[CHGNet 0.3.0 (machine-learned potential)] L12 Pt₃Sn (Pm3̄m, cubic): volume = 17 Å³/atom; vs lab value: volume 16.00 Å³/atom (diffraction)